Computed values

formula; space group; case; method; remark; result; experimental value
ZrSi5C5Sn; P3m1, trigonal; -; TPSS; -; calculated bandgap energy 0.00 eV; -
hcp Cd; P63/mmc; +2% biaxial strain in the (0001) plane; DFT-PBE; without LO-TO splitting; highest-frequency Γ mode without LO–TO splitting 94 cm-1; -
BaSrHf2O6; P4/mmm; +4.5% shear strain between [110] and [001]; DFT-r2SCAN; -; "mean nearest-neighbour (NN) spacing 2.223 Å; minimum first-shell coordination distance d_min of Hf 2.041 Å; d_max from Hf to its first coordination shell 2.095 Å"; -
BaCO3; R3m, rhombohedral; -; PBE+D3; doubtful: it includes the strain energy of another functional's geometry; heat of formation -2.31 eV per atom; BaCO3 (witherite, Pnma): formation enthalpy -1213 kJ/mol, or -2.5144 eV/atom
Cr3Ge; Pm-3n; -1% biaxial strain in the (001) plane; DFT-PBE; -; cell volume per atom 11.9 Å³ per atom; -
CuInAsCl; I2_12_12_1, orthorhombic; (001) biaxial strain, ε∥ = +3.6%, ε⊥ = 0; PET-MAD-S 1.6 (machine-learned potential); -; "energy difference ΔE with respect to the unstrained lattice 18.25 meV atom⁻¹; mean in-plane stress (negative in compression) 2.723 GPa"; -
Sc3BSn; Pm-3m; -2% uniaxial strain along [111]; PET-OMat-S (machine-learned potential); -; cell volume per atom 20.0 Å³ per atom; unstrained Sc3BSn (Pm-3m): volume 19.10 Å³/atom (diffraction)
AgCuCl2; P-4m2, tetragonal; -; PET-MAD-S 1.6+D3(BJ) (machine-learned potential); -; cell volume per atom 19.2 Å³ per atom; -
CuCl; I41/amd; -; DFT-HSE06; -; calculated lowest direct band-gap energy E_dir 2.755 eV; CuCl (F-43m): band gap 3.4 eV (0 K)
alpha-Ca; -; -; DFT-PBE; -; "density of states N(E) averaged over approximately EF ± 0.2 eV 1.262 states/eV per atom; average Fermi velocity 3.746 10⁵ m/s; Hill-averaged shear modulus GH 8.42 GPa; Hill-averaged Young's modulus 21.76 GPa; elastic stiffness c11 22.38 GPa; elastic stiffness c12 15.06 GPa"; shear modulus 7.5 GPa (fcc), Young's modulus 20 GPa (fcc), C11 27.8 GPa (inelastic neutron scattering), C12 18.2 GPa
wurtzite AlSb; P6_3mc, hexagonal; (10-10) biaxial strain, ε∥ = +2%, ε⊥ = 0; DFT-PBEsol; -; "energy difference ΔE with respect to the unstrained lattice 8.507 meV atom⁻¹; mean in-plane stress (negative in compression) 2.408 GPa"; -
TiAlN2; P3m1; -; MACE-MPA-0 (machine-learned potential); -; "elastic stiffness c44 69.97 GPa; Poisson's ratio from the Hill-averaged bulk and shear moduli 0.325; longitudinal wave velocity of the polycrystalline aggregate 8.456 km/s; polycrystalline shear wave velocity 4.304 km/s; Debye temperature from elastic constants 640.4 K"; -
ordered In0.5Ga0.5N; P3m1, trigonal; P = 6 GPa; PBE0@PBE; -; calculated bandgap energy 2.17 eV; In0.5Ga0.5N (alloy, wurtzite, P63mc): band gap 1.75 eV (film, 295 K, optical absorption)
Fe3GeO5; Pmn21; -; PBE+U; -; calculated gap between occupied and unoccupied bands at the sampled k-points (may overestimate the band gap, reported as 0 below 0.1 eV) 1.41 eV; -
PbBr2; -; 2D sheet; DFT-PBEsol; doubtful; reciprocal of the direction-averaged inverse hole effective mass 2.400 m0; -
ordered WS0.75Te1.25; P3m1, trigonal; -; rVV10; without LO-TO splitting; highest-frequency Γ mode without LO–TO splitting 367 cm-1; -
delta-AuSn; P63/mmc; -1.5% biaxial strain in the (11-20) plane; DFT-PBEsol; without LO-TO splitting; highest-frequency Γ mode without LO–TO splitting 178 cm-1; -
ordered In0.25Ga0.25Al0.5Sb; Cm, monoclinic; -; PET-OMat-S (machine-learned potential); -; cell volume per atom 31.7 Å³ per atom; -
CaTiO2F2; R3m, rhombohedral; -; DFT-PBEsol; -; effective mass of electrons 4.03 m0; -
NiCu2Al; F-43m, cubic; P = 1.5 GPa; EAM (force field); -; cell volume per atom 12.8 Å³ per atom; -
ordered Hf0.25Zr0.25Ti0.5O2; C222, orthorhombic; -3% strain applied along the [010] axis; DFT-PBE; -; calculated bandgap energy 2.10 eV; -
CrSSe; P2/m, monoclinic; -; vdW-DF-C09; doubtful; cell volume per atom 17.0 Å³ per atom; -
Ta2O5; Pmmn, orthorhombic; -; DFT-PBE; -; calculated bandgap energy 2.20 eV; Ta2O5 (Amm2): band gap 4.0 eV (powder, diffuse reflectance)
ordered CdS0.25Se0.75; P3m1, trigonal; -; DFT-PBEsol; -; cell volume per atom 27.2 Å³ per atom; -